{"compound": "Al2CdCo3", "space_group": "No. 123", "method": "DFT-PBEsol", "ΔE_f [eV/atom]": -0.29}
{"compound": "YOs", "space_group": "P63/mmc", "method": "hybrid DFT (HSE06)", "ΔE_f [eV/atom]": -0.22}
{"compound": "Mg4S5Sn", "space_group": "No. 71", "method": "PET-OMAD-S (machine-learned potential)", "ΔE_f [eV/atom]": -1.24}
{"compound": "Cu3Se2TaTe2", "space_group": "No. 35", "method": "DFT-PBEsol", "ΔE_f [eV/atom]": -0.35}
{"compound": "CdGe2Ir2", "space_group": "No. 139", "method": "DFT (LDA)", "ΔE_f [eV/atom]": -0.04}
{"compound": "AlRh6Si4", "space_group": "No. 187", "method": "DFT (r2SCAN)", "ΔE_f [eV/atom]": -0.76}
{"compound": "barium metavanadate (BaV2O6)", "space_group": "No. 12", "method": "DFT-PBEsol", "ΔE_f [eV/atom]": -2.62, "experiment": "BaV2O6 (C222): formation enthalpy -2280 kJ/mol (298 K, thermochemical tables)"}
{"compound": "AlNbV", "space_group": "No. 74", "method": "r²SCAN+rVV10", "remark": "doubtful: it includes the strain energy of another functional's geometry", "ΔE_f [eV/atom]": -0.25}
{"compound": "Zr2InB2", "space_group": "Cmmm", "method": "DFT-PBEsol", "ΔE_f [eV/atom]": -0.73}
{"compound": "C2SbSc4Te", "space_group": "No. 187", "method": "hybrid DFT (HSE06)", "remark": "doubtful: it includes the strain energy of another functional's geometry", "ΔE_f [eV/atom]": -0.95}
{"compound": "Li2MgN2Zn", "space_group": "No. 160", "method": "DFT (r2SCAN)", "ΔE_f [eV/atom]": -0.64}
{"compound": "AsS2Sb3Se4", "space_group": "No. 8", "method": "r²SCAN+D3(BJ)", "ΔE_f [eV/atom]": -0.25}